| compound | symmetry | case | functional | volume per atom [Å^3/atom] | measured |
|---|---|---|---|---|---|
| ZrSi3O8 | C2/m | - | PET-OMat-S (machine-learned potential) | 9.2 | - |
| RbAgIn2Br8 (rubidium silver indium bromide) | P-1 | 4 GPa | DFT (r2SCAN) | 27.8 | - |
| Mn-Fe-Co compound Mn2Fe3Co3 | Pmm2 | [100] axis strained uniaxially by +2.4% | MEAM (force field) | 11.7 | - |
| L12 ScPd3 | Pm-3m | - | DFT (LDA) | 14.9 | volume = 15.50 Å³/atom (diffraction) |
| ZrSiO4 | P2/c | - | DFT-PBE | 11.5 | ZrSiO4 (I41/amd): volume = 10.95 Å³/atom (diffraction) |
| corderoite (Hg3S2Cl2) | I213 | - | AM05 | 26.5 | volume = 25.52 Å³/atom (diffraction) |
| FeCoTe2 | Imm2 | - | PET-OMat-S (machine-learned potential) | 18.1 | - |
| NaS (sodium sulfide) | Pm-3m | - | WC | 19.2 | NaS (R-3m): volume = 26.23 Å³/atom (diffraction) |